wurtzite boron nitride, (11-20) slab, 7.6 Å slab / HSE03 / calculated smallest valence-to-conduction band gap at the same k-point: 5.409 eV; vs measured: BN (hexagonal (layered), P63/mmc): smallest direct gap 6.42 eV (film, 300 K, photocurrent excitation spectroscopy)
AlAs$_3$Ga$_2$ (Imm2), (100) slab, 8.0 Å slab / HSE06@PBE / calculated smallest valence-to-conduction band gap at the same k-point: 1.962 eV
wurtzite beryllia / LDA / calculated smallest valence-to-conduction band gap at the same k-point: 7.532 eV; vs measured: band gap 10.6 eV
Li2GeWO6 (R-3), (11-20) surface, 10.1 Å film / PBE / calculated smallest valence-to-conduction band gap at the same k-point: 2.197 eV
H$_2$Mg$_2$O$_3$ (P-3m1), sheet, 3 monolayers / PBE0@PBE / calculated smallest valence-to-conduction band gap at the same k-point: 4.995 eV
B2PSb (P3m1), (11-20) surface, 8.7 Å film / HSE03 / calculated smallest valence-to-conduction band gap at the same k-point: 1.173 eV
stishovite (silicon dioxide), (100) slab, 8.4 Å slab / HSE06@PBE / calculated smallest valence-to-conduction band gap at the same k-point: 6.680 eV; vs measured: bulk SiO2 (P42/mnm): optical gap 8.75 eV (single crystal, 290 K, optical absorption threshold)
PbSb2O6-type calcium metaantimonate / HSE06@PBE / calculated smallest valence-to-conduction band gap at the same k-point: 4.914 eV
chalcopyrite-type zinc tin phosphide, (110) slab, 8.0 Å slab / rev-vdW-DF2 / calculated smallest valence-to-conduction band gap at the same k-point: 1.074 eV; vs measured: bulk ZnSnP2 (chalcopyrite, I-42d): band gap 1.45 eV
rhombohedral molybdenum disulphide, sheet, 3 monolayers / HSE06@PBE / calculated smallest valence-to-conduction band gap at the same k-point: 2.272 eV
β-germanium(IV) nitride, (0001) slab, 4.7 Å slab / PBE / calculated smallest valence-to-conduction band gap at the same k-point: 0.334 eV
α-germanium monoselenide, sheet, 2 monolayers / PBE / calculated smallest valence-to-conduction band gap at the same k-point: 1.003 eV; vs measured: GeSe (Pnma): smallest direct gap 1.52 eV (nanostructure, 4 layers, diffuse reflectance)
brucite MgH2O2 (P-3m1), sheet, 1 layer / PBE0@PBE / calculated smallest valence-to-conduction band gap at the same k-point: 5.638 eV
In$_3$SSe$_2$ (Cm) / PBE+D3(BJ) / calculated smallest valence-to-conduction band gap at the same k-point: 0.469 eV
BrClCs$_2$O$_6$ (Cm) / HSE06@PBE / calculated smallest valence-to-conduction band gap at the same k-point: 5.614 eV
HfSe$_4$Zr (C2/m), sheet, 4 monolayers / PBE+D3(BJ) / calculated smallest valence-to-conduction band gap at the same k-point: 0.242 eV